Calculated properties

## CeScSi(001) slab [I4/mmm, #139], 7.8 Å thick film
WC results
net moment: 0.53 μB/atom

## BaEu₃Ti₄O₁₀ [I4/mmm, #139]
PBEsol results
net moment: 1.13 μB/atom

## MnFeAl(110) slab [P4/nmm, #129], 7.9 Å thick film
PBEsol results
net moment: 0.62 μB/atom

## CrCo5, (100) film, about 7 Å thick ({110} on the underlying cubic axes), with Fe for the outermost Co
r2SCAN results
remark: doubtful
net moment: 1.33 μB/atom

## Fe₂RhAu(100) slab [I4/mmm, #139], 3.8 Å thick film
r2SCAN results
remark: doubtful: this method may have relaxed the cell to another structure than the given one
net moment: 1.91 μB/atom

## TaCrAlC, (101̄0)-oriented film, thickness ≈ 8 Å, indices referred to the ordered cell, Ti substituted for the outermost Al
HISS results
net moment: 0.59 μB/atom

## NpO [Fm3̄m, #225]
PBEsol results
net moment: 1.68 μB/atom

## MnFeB2 [Amm2], (010) surface, 8.7 Å film
PBEsol results
net moment: 0.85 μB/atom

## MnCo₂Ge [Cmmm, #65]
N12 results
net moment: 1.25 μB/atom
observed: MnCo2Ge (Fm-3m): saturation moment per atom = 1.278 μB (saturation magnetisation)

## BaFeCoP₂(100) slab [I4̄m2, #119], 7.4 Å thick film
PBEsol results
net moment: 0.13 μB/atom

## Ni₄Al(001) slab [Imma, #74], 11.9 Å thick film
HSE06 results
remark: doubtful: the cells may be in different spin or electronic states, so their differences needn't come from the stated change
net moment: 0.48 μB/atom

## Na₃SmBr₆(112̄0) slab [R3̄, #148], 3.7 Å thick film
PBEsol+SOC results
net moment: 0.50 μB/atom

## TaTi₂O₆(001) slab [P4₂/mnm, #136], 13.4 Å thick film
BLYP results
net moment: 0.10 μB/atom

## Pu₂Ni₂Sn(100) slab [P4/mbm, #127], 7.0 Å thick film
PBEsol results
remark: not the ground state
net moment: 2.12 μB/atom

## Ni₂Fe₂Pd₃ [Cm, #8]
r2SCAN results
net moment: 1.22 μB/atom

## Ba2CuGe2O7 [P-421m], (100) surface, 4.2 Å film
r2SCAN results
net moment: 0.08 μB/atom

## RuZn₃, (100)-oriented film, roughly 7 Å in thickness, outermost Zn sites occupied by Cd
r2SCAN results
net moment: 0.17 μB/atom

## Co3Pt [I4/mmm], (100) surface, 5.4 Å film
HSE06 results
remark: doubtful: the cells may be in different spin or electronic states, so their differences needn't come from the stated change
net moment: 1.66 μB/atom

## MnGaGe [P4/nmm, #129]
HSE06 results
net moment: 1.25 μB/atom
observed: saturation moment per atom = 0.553 μB (Cu2Sb type)

## CrPS₄ [C2/m, #12], 2D sheet, 1-layer slab
HSE06 results
net moment: 0.50 μB/atom

## Co₂NiCu₂ [I4mm, #107]
r2SCAN results
net moment: 0.84 μB/atom

## YMn₂B₂(100) slab [I4/mmm, #139], 3.4 Å thick film
r2SCAN results
net moment: 1.52 μB/atom

## YLuCu₄O₈ [I4̄, #82]
r2SCAN results
net moment: 0.14 μB/atom

## Ir₄CoAl₅(110) slab [P4/mmm, #123], 4.2 Å thick film
PBEsol+SOC results
net moment: 0.12 μB/atom